{"formula": "rhombohedral In3Al2As4Sb", "sg": "R3m", "xc": "HSE06", "calculated direct band gap [eV]": 0.163}
{"formula": "tetragonal B3N2As", "sg": "I-4m2", "case": "under 5 GPa pressure", "xc": "LDA", "calculated direct band gap [eV]": 1.004}
{"formula": "trigonal LiAlSe2", "sg": "P-3m1", "experimental value": "LiAlSe2 (Pna21): band gap 3.6 eV (powder, optical band gap)", "xc": "B1WC", "calculated direct band gap [eV]": 3.469}
{"formula": "monoclinic Sc2InAl2N5", "sg": "C2/m", "case": "+2% (001) biaxial strain", "xc": "HSE06", "calculated direct band gap [eV]": 3.158}
{"formula": "rhombohedral InGa4PAs4", "sg": "R3m", "case": "under 2 GPa pressure", "xc": "DD-RSH-CAM", "calculated direct band gap [eV]": 1.070}
{"formula": "Cd4HgSe2Te3", "sg": "Imm2", "xc": "AM05", "calculated direct band gap [eV]": 0.244}
{"formula": "monoclinic Sc2YN3", "sg": "P21/m", "xc": "M06-2X", "calculated direct band gap [eV]": 3.614}
{"formula": "MgHg2Zn5Se8", "sg": "P3m1", "xc": "HSE06", "calculated direct band gap [eV]": 1.105}
{"formula": "rhombohedral ordered Cd0.25Zn0.75Se", "sg": "R3m", "case": "-2.4% (11-20) biaxial strain", "experimental value": "Cd0.25Zn0.75Se (alloy, F-43m): band gap 2.46 eV (film, 15 K, photoluminescence)", "xc": "HSE06", "calculated direct band gap [eV]": 1.888, "ΔE vs. the undeformed cell [meV/atom]": 9.537, "mean in-plane normal stress in the tension-positive convention [GPa]": -2.601}
{"formula": "tetragonal In6ZnGeN8", "sg": "P-42m", "xc": "Hartree-Fock", "calculated direct band gap [eV]": 7.440}
{"formula": "orthorhombic CuC4N3", "sg": "Ima2", "xc": "HSE06+D3", "calculated direct band gap [eV]": 4.187}
{"formula": "Pb4HgSTe4", "sg": "R3m", "xc": "HSE06", "calculated direct band gap [eV]": 0.949, "hole effective mass m_h* harmonically averaged over directions [m0]": 0.344}
{"formula": "BaCaBiF", "sg": "P4/nmm", "xc": "PBEsol0", "calculated direct band gap [eV]": 2.360}
{"formula": "monoclinic ordered Hf0.75Zr0.25O2", "sg": "P2/m", "xc": "B3LYP", "calculated direct band gap [eV]": 5.761}
{"formula": "tetragonal KLaHf2O6", "sg": "P4/mmm", "xc": "PBEsol+U", "calculated direct band gap [eV]": 3.570}
{"formula": "o-HfO2", "sg": "Pca21", "case": "uniaxial strain ∥ [001]: -4.5%", "experimental value": "unstrained HfO2 (monoclinic, P21/c): smallest direct gap 5.61 eV (powder, 300 K, diffuse reflectance)", "xc": "GW (G0W0 from r2SCAN)", "calculated direct band gap [eV]": 6.202}